Formula  Space group  Case  measured  Theory  Remark  Result
RbLi2OCl  P4/mmm  -  -  MACE-MPA-0+D3(BJ) (machine-learned potential)  -  V/N 19.8 Å^3/atom
Ba2As  I4/mmm, no. 139  -  volume 38.07 Å³/atom (diffraction)  DFT-PBEsol  -  V/N 35.7 Å^3/atom
platinum disulfide  P6_3mc, no. 186  under biaxial strain of +0.8% in the (0001) plane  -  DFT (LDA)  -  elastic strain energy 1.577 meV atom⁻¹; average in-plane stress (σxx + σyy)/2 (tensile > 0) 1.802 GPa
SnB2TiS6  R-3  +1% biaxial strain in the (0001) plane  -  DFT-r2SCAN  -  wavenumber of the lowest-lying optical phonon at the Brillouin zone centre (negative if imaginary) 47.69 1/cm
gallium  R-3m, no. 166  -  Ga (Cmcm): volume 18.63 Å³/atom (220 K, diffraction)  DFT (LDA)  -  V/N 21.1 Å^3/atom
ordered CdS0.75Se0.25  Cm, no. 8  -  -  HISS  -  theoretical Eg (direct) 2.302 eV
NaLaVO4  P4/nmm, no. 129  -1.5% uniaxial strain parallel to [001]  -  DFT-r2SCAN  not the ground state  V/N 12.8 Å^3/atom
K2CdSiSe4  I-4, no. 82  -  -  DFT-r2SCAN  -  static dielectric constant ε0 11.1
MgSc2SnO6  R3  at 8 GPa  -  DFT-r2SCAN  -  wavenumber of the lowest-lying optical phonon at the Brillouin zone centre (negative if imaginary) 203.5 1/cm; average ε∞ 3.968; mean long-wavelength refractive index 1.992; Δn (ne − no) -0.060
Cs2SrI3Cl  Immm, no. 71  -  -  DFT-PBEsol  -  theoretical bandgap 3.94 eV
InB3AsPSb2  P1, no. 1  -  -  HSE12  -  effective mass of electrons 0.26 mₑ
ordered PtSi1.5Ge0.5  Pm, no. 6  -  -  vdW-DF3-opt2  -  DOS near EF (about ±0.4 eV) 0.352 states/eV per atom; excess enthalpy over a mechanical mixture of Pnnm PtGe2 and Pnnm PtSi2 1.153 meV atom⁻¹
V3Te  Pm-3n, no. 223  -  -  DFT-r2SCAN  -  bulk modulus 191 GPa
Ti4ZnInC2  P-6m2  -  -  SOGGA  -  DOS near EF (about ±0.2 eV) 0.616 states/eV per atom
YCo4Ga  F-43m  -3% uniaxial strain along [001]  unstrained YCo4Ga (alloy, P6/mmm): saturation moment per atom 0.7167 μB (4 K, magnetisation to 9 T)  rMS-RPBEl  -  total magnetic moment per atom 0.87 μB per atom
TiPtSi  F-43m, no. 216  -  -  DD-r2SCANH  -  theoretical bandgap 1.40 eV